B1 YN by the RPA on formation and cohesion (on r2SCAN's orbitals) -> atomisation energy per atom within the random phase approximation (RPA) 6.44 eV/atom, RPA formation energy -1.92 eV/atom; vs experiment: cohesive energy 1197 kJ/mol (heats of formation), formation enthalpy -299.2 kJ/mol (cubic, 298 K)
Rh7Y4As6 (Im-3m) by the RPA on formation and cohesion (on r2SCAN's orbitals) -> atomisation energy per atom within the random phase approximation (RPA) 5.41 eV/atom
CrB-type HfAl (Cmcm) by the RPA on formation and cohesion (on r2SCAN's orbitals) -> atomisation energy per atom within the random phase approximation (RPA) 5.18 eV/atom, RPA formation energy -0.39 eV/atom; vs experiment: formation enthalpy -79.79 kJ/mol, or -0.4135 eV/atom (direct synthesis calorimetry)
In5Mg3 (I4/mmm) by the RPA on formation and cohesion (on r2SCAN's orbitals) -> atomisation energy per atom within the random phase approximation (RPA) 2.12 eV/atom
MnP-type NiSi by the RPA on formation and cohesion (on r2SCAN's orbitals) -> atomisation energy per atom within the random phase approximation (RPA) 4.75 eV/atom, RPA formation energy -0.385 eV/atom; vs experiment: formation enthalpy -89.6 kJ/mol, or -0.464 eV/atom (298 K)
NaBS2 (R-3c) by the RPA on formation and cohesion (on r2SCAN's orbitals) -> atomisation energy per atom within the random phase approximation (RPA) 3.96 eV/atom, RPA formation energy -0.95 eV/atom
Mg5TeSe4 (I-4m2) by the RPA on formation and cohesion (on r2SCAN's orbitals) -> atomisation energy per atom within the random phase approximation (RPA) 3.28 eV/atom, RPA formation energy -1.42 eV/atom
Ag2MoO4 (Fd-3m) by the RPA on formation and cohesion (on r2SCAN's orbitals) -> atomisation energy per atom within the random phase approximation (RPA) 4.28 eV/atom, RPA formation energy -1.19 eV/atom; vs experiment: formation enthalpy -840.9 kJ/mol, or -1.245 eV per atom
Mg2CaP2 (P-3m1) by the RPA on formation and cohesion (on r2SCAN's orbitals) -> atomisation energy per atom within the random phase approximation (RPA) 3.34 eV/atom, RPA formation energy -1.15 eV/atom
Mg7SiN6 (Ibam) by the RPA on formation and cohesion (on r2SCAN's orbitals) -> atomisation energy per atom within the random phase approximation (RPA) 4.00 eV/atom, RPA formation energy -0.95 eV/atom
chalcopyrite GaCuS2 by the RPA on formation and cohesion (on r2SCAN's orbitals) -> atomisation energy per atom within the random phase approximation (RPA) 3.61 eV/atom, RPA formation energy -0.74 eV/atom
InAlB2O6 (R-3) by the RPA on formation and cohesion (on r2SCAN's orbitals) -> atomisation energy per atom within the random phase approximation (RPA) 5.84 eV/atom
Ba5Nb4O15 (P-3m1) by the RPA on formation and cohesion (on r2SCAN's orbitals) -> atomisation energy per atom within the random phase approximation (RPA) 6.23 eV/atom, RPA formation energy -3.16 eV/atom
olivine-type Ca2SiS4 by the RPA on formation and cohesion (on r2SCAN's orbitals) -> atomisation energy per atom within the random phase approximation (RPA) 4.42 eV/atom, RPA formation energy -1.78 eV/atom
As2Te2S (R-3m) by the RPA on formation and cohesion (on r2SCAN's orbitals) -> atomisation energy per atom within the random phase approximation (RPA) 2.59 eV/atom, RPA formation energy -0.03 eV/atom
Ba2MgP2 (Cmc21) by the RPA on formation and cohesion (on r2SCAN's orbitals) -> atomisation energy per atom within the random phase approximation (RPA) 3.52 eV/atom, RPA formation energy -1.19 eV/atom
InSbTe3 (R3m) by the RPA on formation and cohesion (on r2SCAN's orbitals) -> atomisation energy per atom within the random phase approximation (RPA) 2.60 eV/atom, RPA formation energy -0.227 eV/atom
BaSi6ON8 (Imm2) by the RPA on formation and cohesion (on r2SCAN's orbitals) -> atomisation energy per atom within the random phase approximation (RPA) 5.79 eV/atom, RPA formation energy -1.47 eV/atom
NaAlS2 (I-42d) by the RPA on formation and cohesion (on r2SCAN's orbitals) -> atomisation energy per atom within the random phase approximation (RPA) 3.93 eV/atom, RPA formation energy -1.50 eV/atom
FeTi3 (Fm-3m) by the RPA on formation and cohesion (on r2SCAN's orbitals) -> atomisation energy per atom within the random phase approximation (RPA) 4.41 eV/atom
ilmenite TiCdO3 by the RPA on formation and cohesion (on r2SCAN's orbitals) -> atomisation energy per atom within the random phase approximation (RPA) 5.07 eV/atom
Sr3Li4P4 (Immm) by the RPA on formation and cohesion (on r2SCAN's orbitals) -> atomisation energy per atom within the random phase approximation (RPA) 3.23 eV/atom, RPA formation energy -1.08 eV/atom
NiCaAs2 (Cmcm) by the RPA on formation and cohesion (on r2SCAN's orbitals) -> atomisation energy per atom within the random phase approximation (RPA) 3.54 eV/atom
LiMnO4·3H2O (P63mc) by the RPA on formation and cohesion (on r2SCAN's orbitals) -> atomisation energy per atom within the random phase approximation (RPA) 3.53 eV/atom